Computed values

Calculations on orthorhombic Rb₆Si₁₀O₂₃ (Amm2) with r2SCAN yield a peak center of the strongest Raman line of 542 1/cm, an area percentage of the strongest Raman peak of 32, a Raman scattering efficiency of the most intense mode of 25 ×10⁻⁹ per cm per sr, a spectrally integrated Raman efficiency (all bands) of 79 ×10⁻⁹ per cm per sr and an average electronic dielectric constant of 2.37. With r2SCAN+rVV10 and r2SCAN, we obtain for MgHgSeS (R3m) an elastic stiffness constant C11 of 81.5 GPa, an elastic stiffness constant C12 of 45.0 GPa, an elastic stiffness constant C13 of 39.5 GPa, an elastic stiffness constant C33 of 85.4 GPa, an elastic stiffness constant C44 of 13.1 GPa and an elastic stiffness constant C14 of -7.1 GPa. With r2SCAN+U, we obtain for tetragonal CsBa₂Cr₂F₁₁ (I4/mmm) (remark: without LO-TO splitting) a highest optical phonon frequency at Γ of 606 1/cm. Calculations on holes in cubic CsCdCl₃ with r2SCAN+SOC yield a Seebeck coefficient at 900 K and a carrier concentration of 1e+18 cm⁻³ of 765 μV K⁻¹, a Seebeck coefficient at 900 K and a carrier concentration of 1e+19 cm⁻³ of 567 μV K⁻¹, a Seebeck coefficient at 900 K and a carrier concentration of 1e+20 cm⁻³ of 369 μV K⁻¹ and a Seebeck coefficient at 900 K and a carrier concentration of 1e+21 cm⁻³ of 180 μV K⁻¹. With r2SCAN and r2SCAN+rVV10, we obtain for Ba5P2OS (Cmc21) (remark: signs depend on the cell's orientation) an ionic contribution to the clamped EO tensor element r13 of 3.58 pm/V, an ionic contribution to the clamped EO tensor element r51 of 2.79 pm/V, an ionic contribution to the clamped EO tensor element r42 of -1.41 pm/V, an ionic contribution to the clamped EO tensor element r33 of 3.55 pm/V and an ionic contribution to the clamped EO tensor element r23 of -0.49 pm/V. With HSE06+SOC, we obtain for holes in monoclinic SrTiGeO₅ (P2₁/c) a Seebeck coefficient at 900 K and a carrier concentration of 1e+18 cm⁻³ of 833 μV K⁻¹, a Seebeck coefficient at 900 K and a carrier concentration of 1e+19 cm⁻³ of 634 μV K⁻¹, a Seebeck coefficient at 900 K and a carrier concentration of 1e+20 cm⁻³ of 436 μV K⁻¹ and a Seebeck coefficient at 900 K and a carrier concentration of 1e+21 cm⁻³ of 237 μV K⁻¹. With r2SCAN+U and HSE06, we obtain for Mn2Mo3O8 (P63mc) a high-frequency dielectric constant of 5.86, a lattice contribution to the static dielectric constant of 7.41, a refractive index of 2.42, an optical birefringence of 0.487, a below-bandgap Fresnel reflectance of 0.172 and an electronic polarizability volume of 22.1 Å³ per formula unit. As measured, it has an electronic permittivity of 4 (single crystal, along c, oscillator fit of polarised infrared reflectivity). With r2SCAN+rVV10, we obtain for SiNF (Pmn21) (at 600 K) a κ_lat (a axis) of 25 W/(m·K), a lattice contribution to the b-axis thermal conductivity of 2.2 W/(m·K) and a lattice thermal conductivity κl in the c direction of 19 W/(m·K). With r2SCAN, we obtain for orthorhombic Ba₃GaGe₃ (Imm2) a ΔSC of 0.32 meV, a relative spread of the superconducting gap of 79 %, a London penetration length of 100 nm, a coherence length ξ of 170 nm, a renormalized Sommerfeld coefficient γ0(1 + λep) of 10 mJ/(K² mol of formula units) and a density of states at the Fermi level for both spins of 0.37 per eV per atom. Calculations on cubic Cu₃WO₆ (Pa3̄) (T = 300 K) with r2SCAN yield a third- to second-order force ratio F3/F2 in percent at classical thermal displacements of 17, a four-phonon share of heat-carrying phonon scattering in per cent of 20 and an off-diagonal contribution to lattice thermal conductivity in percent of 37. With r2SCAN+SOC, we obtain for holes in tetragonal ThNI (P4/nmm) a peak thermoelectric power factor per relaxation time at 300 K of 16 ×10¹⁰ W/(m K² s), a peak thermoelectric power factor per relaxation time at 600 K of 33 ×10¹⁰ W/(m K² s) and a peak thermoelectric power factor per relaxation time at 900 K of 48 ×10¹⁰ W/(m K² s). With r2SCAN+U and HSE06, we obtain for orthorhombic CaV₂O₄ (C222₁) (remark: signs depend on the cell's orientation) a piezoelectric polarisation per unit strain, e14 of 0.01 C m⁻², a piezoelectric polarisation per unit strain, e25 of -0.01 C m⁻² and a piezoelectric polarisation per unit strain, e36 of 0.13 C m⁻². Calculations on monoclinic Cr₂F₅ (C2/c) with HSE06 yield a high-frequency dielectric constant of 2.47, a refractive index of 1.57, an optical birefringence of 0.036, a below-bandgap Fresnel reflectance of 0.049 and an electronic polarizability volume of 7.02 Å³ per formula unit. With r2SCAN, we obtain for NaSi2N3 (Cmc21) (at 300 K) a third- to second-order force ratio F3/F2 in percent at classical thermal displacements of 12, a four-phonon share of heat-carrying phonon scattering in per cent of 6 and an off-diagonal contribution to lattice thermal conductivity in percent of 1. Calculations on monoclinic CaMgF₄ (C2/c) with r2SCAN yield a vibrational frequency with the highest IR intensity of 454 1/cm, a highest infrared intensity among the vibrational modes of 263 km/mol, a total intensity of the IR-active modes of 1630 km/mol and a maximum polar LO phonon wavenumber of 584 1/cm. Calculations on CsSn (P-43n) (at 300 K) with r2SCAN yield a wavenumber below which modes carry 50% of the heat in a polycrystal with 100 nm grains of 12 1/cm and a wavenumber below which modes carry 90% of the heat in a polycrystal with 100 nm grains of 28 1/cm. With PBEsol+SOC, we obtain for alpha-PdBi₂ (C2/m) a room-temperature resistivity of 44.0 μΩ-cm. With r2SCAN, we obtain for GaNbF6 (P312) an ordinary index of refraction no (E ⊥ c) of 1.570 and a refractive index for light polarized along the c axis of 1.638. Calculations on negative charge carriers (e⁻) in tetragonal Ag₅(PO₄)Se (P4/nmm) with r2SCAN+SOC (remark: The undoped crystal's own electrons and holes change the coefficient by 10 μV/K or more up to 10¹⁸ per cm³ at 600 K and up to 10¹⁹ at 900 K, and the second set's often at heavier doping and lower temperature too. Those values hang on the gap, and on giving electrons and holes the same relaxation time. r2SCAN usually makes a gap too narrow. HSE06 gives these bands a gap of 1.34 eV) yield a Seebeck coefficient at 900 K and a carrier concentration of 1e+18 cm⁻³ of -177 μV K⁻¹, a Seebeck coefficient at 900 K and a carrier concentration of 1e+19 cm⁻³ of -277 μV K⁻¹ and a Seebeck coefficient at 900 K and a carrier concentration of 1e+20 cm⁻³ of -130 μV K⁻¹. With r2SCAN+rVV10, we obtain for hexagonal Nb₃Te₄ (P6₃/m) (T = 300 K) (remark: metallic, and in good metals electrons carry most of the heat; the lattice part leaves out scattering by electrons, so may be too high) a charge-carrier thermal conductivity LσT at 300 K calculated with r²SCAN of 1.6 W/(m·K), a lattice contribution to the thermal conductivity of 3.1 W/(m·K), an isotopically pure lattice thermal conductivity of 3.1 W/(m·K), a κL at 100 nm grain size of 2.0 W/(m·K), a thermal diffusivity α (lattice only) of 2.0 mm²/s, an isochoric heat capacity Cv of 1.52 MJ/(m³ K) and an anharmonic phonon linewidth as a percentage of phonon frequency (weighted by heat capacity) of 1.3. With r2SCAN+U, we obtain for monoclinic Cu₂Mn₃O₈ (C2/m) (T = 600 K) a wavenumber below which modes carry 50% of the heat in a polycrystal with 100 nm grains of 96 1/cm and a wavenumber below which modes carry 90% of the heat in a polycrystal with 100 nm grains of 311 1/cm. Calculations on double perovskite LiPr₂OsO₆ with r2SCAN yield a Li root mean square displacement (1D RMSD) at 0 K of 0.089 Å, a Pr root mean square displacement (1D RMSD) at 0 K of 0.033 Å, an Os root mean square displacement (1D RMSD) at 0 K of 0.027 Å and an O root mean square displacement (1D RMSD) at 0 K of 0.056 Å. Calculations on triclinic PbCuAsO₄ (P1̄) (T = 600 K) with r2SCAN yield a κ_lat (a axis) of 1.1 W/(m·K), a lattice contribution to the b-axis thermal conductivity of 0.86 W/(m·K) and a lattice thermal conductivity κl in the c direction of 1.0 W/(m·K). Calculations on hexagonal InTi₄N₂S (P6̄m2) with r2SCAN yield a resistivity at 300 K with current parallel to a of 28 μΩ-cm and a ρc(300 K) of 55 μΩ-cm.